First-principles data

With SCAN, we obtain for Na2CsS3 [Amm2] (remark: doubtful: it includes the strain energy of another functional's geometry) a heat of formation of -0.98 eV atom⁻¹.
Calculations on Ti4CN3 [C2/m] (+2% biaxial strain in the (010) plane) with PBE yield a maximum first-shell Ti–neighbour separation r_max of 2.208 angstrom and a lattice strain perpendicular to the (010) planes of -1.067 %.
As measured, GaPO4 (P3121) has a band gap of 7.1 eV. With GW (G0W0@PBE), we obtain for GaPO4 [I-4] a computed energy gap of 7.90 eV.
Calculations on KGaF4 [I4/mcm] with PBEsol+D3(BJ) yield an electron effective mass of 0.70 m_e.